According to r2SCAN+rVV10, chalcopyrite BeSnAs2 (I-42d, #122) has a density of 5.24 g/cm³, an energy above competing phases of -77 meV/atom and a cohesive energy of 3.62 eV/atom.
At the r2SCAN+rVV10 level, ZnPo (F-43m) shows a calculated least direct gap of 0.17 eV.
According to PBEsol, a germanium (111) surface strained by −0.5% with CH3 groups on two thirds of its sites and hydrogen on the rest has a grafting energy of 0.305 eV per site.
At the HSE06 level, LaCuOSe (P4/nmm, #129) shows a calculated band gap of 2.7 eV. When LaCuOSe (P4/nmm) is measured, the band gap is 2.82 eV.
According to r2SCAN, an interstitial He atom in Ti2W2C3 (C2/m, #12) has a binding energy of one added He atom of -4.01 eV, a volume that one added He atom takes up of 5.9 Å³ and a change of the cell's net moment with one He atom added of 0.00 μB.
At the r2SCAN+rVV10 level, a (113) slab of RaSeS (P4/mmm, #123) shows a surface energy of 0.4 J/m².
According to r2SCAN, Ba2ScSn2 (Cmmm, #65) has a calculated band gap of 0.0 eV.
According to r2SCAN, Li2Y2Cu2P3 (P-3m1, #164) has a formation energy of -1.1 eV per atom.
At the r2SCAN level, Fe2Co3Al5 (R-3m, #166) (remark: the magnetic order is undecided) shows a largest atomic moment of 0.64 μB, a magnetisation of 0.04 T and a size of the spin polarisation at Fermi level of 31 %.
According to HSE06, CuAlBr4 (P-42c, #112) has a calculated least direct gap of 4.10 eV. As measured, it has an optical gap of 4.39 eV (powder, diffuse reflectance onset).
According to r2SCAN, Mg3Pt2AuIn3 (P-62m, #189) has a calculated band gap of 0.0 eV.
At the r2SCAN+rVV10 level, a (10-1) slab of Tl3AgO2F4 (P2_1/m, #11) shows a surface energy of 0.4 J/m².
At the HSE06 level, InGaS3 (P-3m1, #164) shows a calculated least direct gap of 1.67 eV. When InGaS3 (P61) is measured, the band gap is 2.73 eV (imaging spectroscopic ellipsometry).
At the r2SCAN+U level, BaSrFe2O6 (P4/mmm) shows a formation energy of -2.2 eV per atom.
At the VASP (PBEsol with hybrid band edges) level, Zn-doped GaSe (10^17.8 cm⁻³) grown at 900 °C with an anion share of 0.9 shows a log10 of the holes per cm³ of 15.32 and a supersaturation of -0.185 eV.
According to r2SCAN, KLiNb2O4 (P-3m1, #164) has a density of 5.56 g/cm³, an energy above competing phases of 20 meV/atom and a cohesive energy of 5.79 eV/atom.
At the r2SCAN level, rock-salt YO shows a density of 6.32 g/cm³, an energy above competing phases of 233 meV/atom, a cohesive energy of 6.47 eV/atom and a states at Fermi level of 0.39 per eV per atom.
According to r2SCAN, Tb2ThNi2 (C2/m, #12) has a formation energy of -0.3 eV per atom.
At the DFT code (LDA) level, the 1:1:1 Cl/F/H-terminated diamond (111) surface (ε = +2%) (remark: counted from the hydrogen-terminated face) shows an added surface stress of -2.62 N/m.
At the band alignment in G0W0 (on r2SCAN's bands) level, a (001) slab of Tl5Se2Br (I4/mcm, #140) shows an ionisation energy by G0W0 of 4.75 eV and an electron affinity by G0W0 at the most stable face of 3.90 eV.
According to HSE06, Ba2InSbTe5 (Cmc2_1, #36) has a calculated least direct gap of 1.51 eV.
At the VASP (PBEsol with hybrid band edges) level, Ge grown at 900 °C and doped with Ga to 10^20.22 cm⁻³ (remark: in holes, at the solubility limit) shows a log10 of the doping limit per cm³ of 20.67.
According to HSE06, Ga4As2Se3 (Imm2, #44) has a calculated band gap of 1.5 eV.
According to r2SCAN+rVV10, Na2PbF6 (P4_2/mnm, #136) has a formation energy of -2.6 eV per atom.